According to DD-RSH-CAM, Cs2KIrH6 [Fm-3m] has a calculated direct gap Eg,dir of 5.835 eV.
According to DFT-HSE06, tetragonal RbNaCaH₄ [#107] has a calculated direct gap Eg,dir of 4.172 eV.
According to MN15, monoclinic Fe₂Al₃Ga [#5] (biaxial ε∥ = -1%, (001) plane) has a calculated direct gap Eg,dir of 2.751 eV.
According to QSGW, tetragonal BeS [#136] has a calculated direct gap Eg,dir of 5.922 eV.
At the SCAN0 level, trigonal AlBPSb [#156] (biaxially strained by +2% in the (0001) plane, cell otherwise fixed) shows a calculated direct gap Eg,dir of 2.339 eV.
At the r2SCAN0 level, orthorhombic Al₅PAs₃Sb [#44] shows a calculated direct gap Eg,dir of 2.728 eV.
According to GW (G0W0 from r2SCAN), Au3SiF7 [Cm] has a calculated direct gap Eg,dir of 2.889 eV.
At the DFT-HSE06 level, hexagonal LaTlSSe [#187] (lattice parameters set to YTlSSe values) shows a calculated direct gap Eg,dir of 2.597 eV.
According to DFT-HSE06, orthorhombic Cu₂SiS₃ [#44] (lattice parameters set to Cu₂GeS₃ values) has a calculated direct gap Eg,dir of 1.082 eV. When unstrained Cu2SiS3 (Cc) is measured, the band gap is 2.56 eV (powder).
At the DD-PBE0 level, B1 BaO shows a calculated direct gap Eg,dir of 3.941 eV. Experiment gives it a smallest direct gap of 3.98 eV (NaCl type, single crystal, 2 K, direct gap at X point).
At the DFT-HSE06 level, triclinic InGaBi₂O₈ [#2] shows a calculated direct gap Eg,dir of 1.230 eV and a hole effective mass (harmonic mean over directions) of 1.491 m_e.
At the r2SCAN0 level, RbLiWO4 [I-4] (-3.6% uniaxial strain along [001], other dimensions held) shows a calculated direct gap Eg,dir of 7.760 eV, an energy relative to the unstrained structure of 2.448 meV per atom and a σ_uniaxial (tensile > 0) of -1.277 GPa.
At the AM05 level, B3P2Sb [Imm2] (at 2 GPa) shows a calculated direct gap Eg,dir of 0.779 eV.
According to r2SCAN+D4, Mg2Cd3S3Te2 [R3m] (+1.6% uniaxial strain along [11-20], other dimensions held) has a calculated direct gap Eg,dir of 0.612 eV.
At the HISS level, MgCdGe2P4 [I-4] shows a calculated direct gap Eg,dir of 2.428 eV.
At the DFT-HSE06 level, SrPbWO6 [P312] shows a calculated direct gap Eg,dir of 2.885 eV.
At the DFT-HSE06 level, InN [F-43m] shows a calculated direct gap Eg,dir of 0.483 eV. When it is measured, the band gap is 0.61 eV (zincblende, direct).
At the DFT (LDA) level, chalcopyrite AgAlS₂ shows a calculated direct gap Eg,dir of 1.766 eV. In the lab, it shows a band gap of 3.13 eV (single crystal, room-temperature gap).
According to WC, LaSe2 [C2/m] has a calculated direct gap Eg,dir of 1.625 eV.
According to revPBE0, rhombohedral Ga₃YN₄ [#160] has a calculated direct gap Eg,dir of 3.248 eV.
At the HISS+SOC level, Ca3Ta2O8 [C2/m] (on the lattice of Ca3V2O8) shows a calculated direct gap Eg,dir of 6.759 eV.
According to DD-RSH-CAM, hexagonal LiBeN [#194] has a calculated direct gap Eg,dir of 5.877 eV.
According to DFT-r2SCAN, monoclinic CaAu₂SiSTe₃ [#8] has a calculated direct gap Eg,dir of 0.919 eV.
According to RS-DDH, rhombohedral NaAg₂GaCl₆ [#146] (lattice parameters set to NaAg₂InCl₆ values) has a calculated direct gap Eg,dir of 4.526 eV.
According to HSEsol, rhombohedral AgRhSe₂ [#166] has a calculated direct gap Eg,dir of 1.209 eV.
According to DD-RSH-CAM, Pt2IBr3 [P1] (-1% biaxial strain in the (001) plane) has a calculated direct gap Eg,dir of 3.021 eV.
At the mBJ level, LiNbO3-type LiTaO₃ shows a calculated direct gap Eg,dir of 5.166 eV. As measured, it has a smallest direct gap of 4.9 eV (298 K).
According to B1WC, orthorhombic SrMgZn₂F₈ [#65] (biaxial ε∥ = +1.6%, (001) plane) has a calculated direct gap Eg,dir of 6.743 eV.
At the mBJ level, monoclinic Cs₂NaInI₄ [#10] (biaxially strained by +3% in the (001) plane, cell otherwise fixed) shows a calculated direct gap Eg,dir of 3.727 eV.
At the GAM level, rhombohedral MoS₂ (biaxially strained by -2.4% in the (0001) plane, cell otherwise fixed) shows a calculated direct gap Eg,dir of 1.955 eV.
According to DFT-r2SCAN, tetragonal Rb₂Ca₂SbBi [#99] (+3% uniaxial deformation along [100], cell otherwise fixed) has a calculated direct gap Eg,dir of 1.639 eV.
At the DFT (LDA) level, rhombohedral NaBiS₂ [#166] (lattice parameters set to NaBiSe₂ values) shows a calculated direct gap Eg,dir of 1.373 eV. In experiments on NaBiS2 (alloy, Fm-3m), the band gap is 1.4 eV (nanostructure, optical absorption).